DFT results

With r²SCAN, we obtain for B4 In1 N5 (Imm2) (remark: without LO-TO splitting) an ω_max(Γ) of 1130 cm⁻¹.

Calculations on N1 O1 Sb1 (Cc) ((001) biaxial strain, ε = +0.5%) with GGA-PBEsol (remark: without LO-TO splitting) yield an ω_max(Γ) of 843 cm⁻¹.

Calculations on Mg4ZnS4Te (I-4) with r²SCAN (remark: without LO-TO splitting) yield an ω_max(Γ) of 342 cm⁻¹.

With GGA-PBEsol, we obtain for Cd3In2GaP3Se3 (Cm) (-0.8% biaxial strain in the (010) plane) (remark: without LO-TO splitting) an ω_max(Γ) of 347 cm⁻¹.

Calculations on Ag1 Cs1 Mg1 S2 (Cmme) with HISS+SOC (remark: without LO-TO splitting) yield an ω_max(Γ) of 390 cm⁻¹.

Calculations on Ba2 O6 Sc1 Ta1 (Fm3̄m) (at the lattice parameters of Ba₂FeTaO₆) with PET-OMat-S (machine-learned potential) (remark: without LO-TO splitting) yield an ω_max(Γ) of 825 cm⁻¹.

Calculations on Ca3GeO5 (P-43m) with LDA (remark: without LO-TO splitting) yield an ω_max(Γ) of 784 cm⁻¹.

With PET-MAD-S 1.6 (machine-learned potential), we obtain for Hg2 S2 Te3 Zn3 (Imm2) (remark: without LO-TO splitting) an ω_max(Γ) of 272 cm⁻¹.

With r²SCAN, we obtain for Ag2 Mg1 Si1 Te4 (I4̄2m) ((100) biaxial strain, ε = -3%) (remark: without LO-TO splitting) an ω_max(Γ) of 352 cm⁻¹.

Calculations on Al3 Au4 Sn1 (Im3̄m) with PET-OMat-S (machine-learned potential) (remark: without LO-TO splitting) yield an ω_max(Γ) of 174 cm⁻¹.

Calculations on K1 Li6 O6 P1 (R3̄m) with PET-OMAD-S (machine-learned potential) (remark: without LO-TO splitting) yield an ω_max(Γ) of 695 cm⁻¹.

Calculations on Zr2CSb (P63/mmc) with r²SCAN (remark: without LO-TO splitting) yield an ω_max(Γ) of 529 cm⁻¹.

With r²SCAN, we obtain for Mn6 Nb1 Ta2 V3 (Cmmm) ((010) biaxial strain, ε = +1%) (remark: without LO-TO splitting) an ω_max(Γ) of 344 cm⁻¹.

With PET-OMat-S (machine-learned potential), we obtain for Al4 As1 B2 N4 P1 (Cm) (remark: without LO-TO splitting) an ω_max(Γ) of 775 cm⁻¹.

When Ga (Cmce) at ambient pressure is measured, the highest zone-centre phonon is 246 cm⁻¹ (Raman scattering). With r²SCAN, we obtain for gallium (Cmcm) (at 9 GPa) (remark: without LO-TO splitting) an ω_max(Γ) of 232 cm⁻¹.

With GGA-PBEsol, we obtain for Na3 O3 Sc1 (Pm3̄m) (remark: without LO-TO splitting) an ω_max(Γ) of 457 cm⁻¹.

Calculations on Cd2 O4 Pb1 (C2/m) with MACE-MPA-0+D3(BJ) (machine-learned potential) (remark: without LO-TO splitting) yield an ω_max(Γ) of 560 cm⁻¹.

With r²SCAN, we obtain for Ag2 S4 Si1 Zn1 (Pc) (under uniaxial strain of -1% in the [001] direction) (remark: without LO-TO splitting) an ω_max(Γ) of 519 cm⁻¹.

With SevenNet-l3i5 (machine-learned potential), we obtain for tungsten digermanide (I4/mmm) ((001) biaxial strain, ε = -2%) (remark: without LO-TO splitting) an ω_max(Γ) of 270 cm⁻¹.

With HSE, we obtain for Cs1 Na1 O4 Os1 (I4̄) (remark: without LO-TO splitting) an ω_max(Γ) of 930 cm⁻¹.

With GGA-PBEsol, we obtain for Cd4 S1 Se3 (R3m) ((0001) biaxial strain, ε = -1%) (remark: without LO-TO splitting) an ω_max(Γ) of 275 cm⁻¹.

With r²SCAN, we obtain for Al3 Ga1 N4 (P3m1) (remark: without LO-TO splitting) an ω_max(Γ) of 835 cm⁻¹.

Calculations on As2 Sb1 Sc6 Se3 (C2/m) with GGA-PBEsol (remark: without LO-TO splitting) yield an ω_max(Γ) of 303 cm⁻¹.

With HISS, we obtain for CaAgCdSi2 (I-4m2) (remark: without LO-TO splitting) an ω_max(Γ) of 484 cm⁻¹.

Calculations on H-phase Ti₂AlN (under uniaxial strain of +1% in the [11̄00] direction) with r²SCAN (remark: without LO-TO splitting) yield an ω_max(Γ) of 601 cm⁻¹.

Calculations on TiPdCuIn (F-43m) with PET-OMat-S (machine-learned potential) (remark: without LO-TO splitting) yield an ω_max(Γ) of 191 cm⁻¹.

With GGA-PBEsol, we obtain for Bi1 Na1 Te2 Zr2 (R3̄m) (at 3 GPa) (remark: without LO-TO splitting) an ω_max(Γ) of 208 cm⁻¹.

With PET-OMat-S (machine-learned potential), we obtain for Au2 Be1 S4 Sn1 (I4̄) (remark: without LO-TO splitting) an ω_max(Γ) of 487 cm⁻¹.

With r²SCAN, we obtain for Al1 Ga1 P1 Sb1 (Pmc2₁) (at the lattice parameters of GaAlAsSb) (remark: without LO-TO splitting) an ω_max(Γ) of 398 cm⁻¹.

Calculations on chromium monocarbide (Fm3̄m) ((110) biaxial strain, ε_∥ = +1.6%, ε_⊥ = 0) with r²SCAN (remark: without LO-TO splitting) yield an ω_max(Γ) of 409 cm⁻¹.

With GGA-PBEsol, we obtain for tetragonal YC2 (I4/mmm) (+2% biaxial strain in the (001) plane) (remark: without LO-TO splitting) an ω_max(Γ) of 1655 cm⁻¹.

Calculations on Al1 Nb1 Pd2 (P4/mmm) (at 4 GPa) with MACE-MPA-0 (machine-learned potential) (remark: without LO-TO splitting) yield an ω_max(Γ) of 312 cm⁻¹.